Calculated properties

Within DD-RSH-CAM, BeZnS2 (space group R3m) (biaxially strained by -0.8% in the (0001) plane) is found to have a calculated minimum direct energy gap of 5.066 eV.
Within HISS+SOC, In2SnSe4 (space group C2/m) is found to have a calculated minimum direct energy gap of 1.121 eV.
Within HSE06, zinc-blende magnesium telluride ((001) in-plane biaxial strain of +1.6%, no out-of-plane cell relaxation) is found to have a calculated minimum direct energy gap of 3.080 eV. As measured, unstrained MgTe (F-43m) has a band gap of 3.5 eV (quoted in the Experimental column of Table 1).
Within MS-PBEl, Cs2GeCl4Br2 (space group I4/mmm) is found to have a calculated minimum direct energy gap of 2.229 eV.
Mg5S4Te (space group I-4m2) (+1.5% biaxial strain in the (001) plane) was studied in HSE06, where its calculated minimum direct energy gap equals 2.931 eV, its energy relative to the unstrained structure equals 1.505 meV atom⁻¹ and its avg. in-plane stress (+ = tension) equals 0.650 GPa.
AlAg2InO4 (space group P-3m1) was studied in DSH, where its calculated minimum direct energy gap equals 3.718 eV.
Pb4S2SeTe (space group P4mm) (+3% uniaxial strain along [100]) was studied in HISS+SOC (remark: doubtful: the gap is so narrow that the bands may be crossed or inverted), where its calculated minimum direct energy gap equals 0.521 eV.
YKSTe (space group R3m) was studied in r²SCAN, where its calculated minimum direct energy gap equals 2.422 eV.
CsZnBiF6 (space group P312) was studied in LDA, where its calculated minimum direct energy gap equals 4.453 eV.
cubic perovskite strontium titanium trioxide ([110]–[001] shear strain: +1.12%) was studied in r2SCAN+D3(BJ)-ATM, where its calculated minimum direct energy gap equals 2.589 eV. Measurements on unstrained SrTiO3 (cubic perovskite, Pm-3m) find a smallest direct gap of 3.77 eV (single crystal, 300 K, spectroscopic ellipsometry).
Within GGA-PBEsol, ordered In0.2Al0.8N (space group R-3m) ((0001) in-plane biaxial strain of +1.6%, no out-of-plane cell relaxation) is found to have a calculated minimum direct energy gap of 3.007 eV. Experimentally, In0.2Al0.8N (alloy, P63mc) has a band gap of 4.24 eV (film, along c, 300 K, spectroscopic ellipsometry).
4H-zinc monosulfide (space group P63mc) (-0.8% [0001] uniaxial strain) was studied in PBEsol+D3(BJ), where its calculated minimum direct energy gap equals 2.071 eV. Experiment gives unstrained ZnS (4H, P63mc) a band gap of 3.85 eV.